Calculated properties

## wurtzite cadmium(II) sulfide, -0.8% biaxial strain parallel to (0001)
PET-MAD-S 1.6+D3(BJ) (machine-learned potential) results
remark: without LO-TO splitting
top optical phonon: 310 cm⁻¹
measured: CdS (F-43m): highest zone-centre phonon = 246 cm⁻¹ (film, 4.1 nm, 100 K, in situ resonant Raman)

## Mg4Zn3O7 (R-3m)
MACE-MPA-0 (machine-learned potential) results
remark: without LO-TO splitting
top optical phonon: 572 cm⁻¹

## TlGaP2 (thallium gallium phosphide) (R3m), fixed TlInP2 cell
PBE+D4 results
remark: without LO-TO splitting
top optical phonon: 293 cm⁻¹

## Co2TiWO8 (cobalt titanium tungsten oxide) (Amm2)
PET-OMat-S (machine-learned potential) results
remark: not the ground state; without LO-TO splitting
top optical phonon: 910 cm⁻¹